SrCaPt$_6$In$_4$ (P6/mmm, hexagonal) by HISS → cell volume per atom 21 Å³ per atom
MgSbTe$_2$Br (C2/m, monoclinic) by PBEsol → cell volume per atom 31 Å³ per atom
MnFe$_3$N$_4$ (Pc, monoclinic) by MACE-MPA-0 (machine-learned potential) → cell volume per atom 10 Å³ per atom
Pd$_5$Al (Pmmn, orthorhombic) by OFR2 → cell volume per atom 14 Å³ per atom
Cr$_2$TiVN$_4$ (Cm, monoclinic) by PBEsol → cell volume per atom 9 Å³ per atom
Sr2MnWO6 (P21/c, No. 14) by LC-ωPBE (remark: not the ground state) → cell volume per atom 13 Å³ per atom; vs experimental value: volume = 12.92 Å³/atom (diffraction)
FeCoPd4Ni5 (Cm), -1.5% biaxial strain in the (001) plane by EAM (force field) → cell volume per atom 12 Å³ per atom
WSSe (P3m1, trigonal), P3m1 order with 20% unlike pairs by r2SCAN+D3(BJ) → cell volume per atom 19 Å³ per atom
RbMg$_4$Sb$_3$ (P4/mmm, tetragonal) by PBEsol → cell volume per atom 30 Å³ per atom
Hf$_2$Pt$_2$GaBi (Cm, monoclinic) by PBEsol → cell volume per atom 21 Å³ per atom
NaAuO$_2$ (Cmcm, orthorhombic), +1% uniaxial strain along [010] by AM05 → cell volume per atom 16 Å³ per atom
AuNCO (Cmcm, orthorhombic) by rVV10 → cell volume per atom 16 Å³ per atom
Ga$_6$AlN$_3$As$_4$ (R3m, rhombohedral) by PBEsol → cell volume per atom 16 Å³ per atom
Cs$_2$NaZnF$_6$ (Fm-3m, cubic), -1% biaxial strain in the (111) plane by PBEsol → cell volume per atom 16 Å³ per atom
PbSnO3 (C2/m), at 6 GPa by r2SCAN → cell volume per atom 14 Å³ per atom; vs experimental value: PbSnO3 (Fd-3m) at ambient pressure: volume = 15.39 Å³/atom (diffraction)
Cr$_4$CoNiB$_4$ (Pmmm, orthorhombic), -2% biaxial strain in the (100) plane by MACE-MPA-0 (machine-learned potential) → cell volume per atom 9 Å³ per atom
Mg$_3$Y$_4$Ga (P4/mmm, tetragonal) by PET-OMAD-S (machine-learned potential) → cell volume per atom 25 Å³ per atom
HgCdSTe (R3m, rhombohedral) by SevenNet-0 (machine-learned potential) → cell volume per atom 32 Å³ per atom
CuAlBr$_4$ (I-4, tetragonal) by optB88-vdW (remark: doubtful: it relaxed to a cell whose proportions differ from the given one's by over 8%) → cell volume per atom 28 Å³ per atom; vs experimental value: CuAlBr4 (P-42c): volume = 29.04 Å³/atom (293 K, diffraction)
Sr$_2$TaO$_4$ (I4/mmm, tetragonal) by SCAN+rVV10 → cell volume per atom 14 Å³ per atom
Cs2TlCl5 (I4mm) by HSE06 → cell volume per atom 39 Å³ per atom; vs experimental value: Cs2TlCl5 (Pnma): volume = 32.49 Å³/atom (diffraction)
As3Se3O2 (I4/mmm) by rev-vdW-DF2 → cell volume per atom 18 Å³ per atom
Zr$_3$Bi$_2$Sb (Cmcm, orthorhombic), -3% uniaxial strain along [010] by PBEsol → cell volume per atom 24 Å³ per atom
Ni$_2$Cu$_4$Al$_7$Sn (Pm, monoclinic) by r2SCAN → cell volume per atom 14 Å³ per atom
Pb2ErNbO6 (Fm-3m) by r2SCAN → cell volume per atom 15 Å³ per atom
CrPd3 (I4/mmm) by SevenNet-l3i5 (machine-learned potential) → cell volume per atom 15 Å³ per atom
AlRu$_7$ (Fm-3m, cubic) by PET-OMat-S (machine-learned potential) → cell volume per atom 14 Å³ per atom
Hf$_2$Ni$_4$ZnGa (P-31m, trigonal) by r2SCAN → cell volume per atom 14 Å³ per atom
Nb5Ag (Cmmm), -0.8% uniaxial strain along [001] by r2SCAN → cell volume per atom 18 Å³ per atom
Hg$_2$Cd$_5$S$_7$ (I-4m2, tetragonal) by HSE06 → cell volume per atom 26 Å³ per atom
PbGeSi$_4$N$_8$ (I-4, tetragonal) by r2SCAN → cell volume per atom 11 Å³ per atom
Mn2Co4SiGe (P4/mmm), +1% biaxial strain in the (001) plane by PBEsol → cell volume per atom 11 Å³ per atom